Within r2SCAN+rVV10, RuVF6 (R-3) is found to have a magnetic moment per atom of 0.12 μ_B/atom. Within r2SCAN, Co4Be3P (P1) is found to have an enthalpy of formation of -0.21 eV/atom. FeO2 (P2/c) was studied in r2SCAN+U, where its highest magnetic moment on any atom equals 3.83 μ_B, its net magnetization equals 0.00 T and its min(E_non-FM) − E_FM equals -7 meV per magnetic atom. RbPO₃ (Pnma) was studied in r2SCAN, where its atomic volume equals 17.7 Å³/atom. In the lab, RbPO3 (P21/c) shows a volume of 16.50 Å³/atom (diffraction). Within PBE, Sr3H2Br4 (P21/m) is found to have a magnetic moment per atom of 0.00 μ_B/atom. Within r2SCAN+U, LiMoF4 (P21/c) is found to have a highest magnetic moment on any atom of 1.71 μ_B, a net magnetization of 0.00 T and a min(E_non-FM) − E_FM of -1 meV per magnetic atom. K4IrO5 (I4) was studied in r2SCAN, where its enthalpy of formation equals -1.34 eV/atom. Na2AgCoF6 (P21/c) was studied in r2SCAN, where its ρ equals 4.37 g/cm³ and its E_coh per atom equals 3.84 eV/atom. CaFe2Si2 (I4/mmm) was studied in r2SCAN, where its bulk modulus K equals 106 GPa. Within r2SCAN, NiMnC₃N₃ (C2/m) is found to have a ρ of 2.87 g/cm³, a signed distance to the hull of all other phases (positive above) of 296 meV per atom and an E_coh per atom of 5.50 eV/atom. In₃Ir₂Sr (P6/mmm) was studied in r2SCAN, where its atomic volume equals 22.6 Å³/atom. ScLaSb (I4/mmm) was studied in r2SCAN+rVV10, where its atomic volume equals 28.6 Å³/atom.